Calculated properties

Calculations on marshite (copper monoiodide) with HSE06+D3 yield a computed smallest direct gap of 2.74 eV. As measured, it has a band gap of 2.94 eV (300 K, direct). Calculations on common salt with PBE0 yield a computed energy band gap of 7.18 eV. Measurements on it find a band gap of 8.97 eV. Calculations on rhombohedral diantimony tritelluride (No. 166) with SCAN yield a formation energy from the elements of -0.10 eV per atom. Measurements on Sb2Te3 (R-3m) find a formation enthalpy of -56.5 kJ/mol (rhombohedral, 298 K). Calculations on orthorhombic BeSiN2 (Pna21) with optB88-vdW yield a volume per atom of 8.5 A^3/atom. Experiment gives it a volume of 8.36 Å³/atom (diffraction). Calculations on AlB2-type tantalum diboride with BLYP yield a longitudinal wave velocity v_l of 6.44 km/s, a shear-wave speed of 3.67 km/s and a Θ_D of 570 K. When TaB2 (P6/mmm) is measured, the Debye temperature is 545 K. Calculations on tetragonal dimanganese boride (No. 140) with revPBE+D3 yield a volume per atom of 8.6 A^3/atom. Experiment gives it a volume of 9.29 Å³/atom (diffraction). Calculations on BaNaP₃O₉ (No. 19) with r2SCAN0 yield an a-axis length of 5.764 Å, a cell length b of 11.042 Å and a unit-cell parameter c of 12.270 Å. In the lab, BaNaP3O9 (P212121) shows a = 5.785, b = 11.055, c = 12.278 Å (diffraction, on the paper's own axes). Calculations on RbYTe₂O₆ (No. 62) with revPBE yield a computed smallest direct gap of 3.53 eV.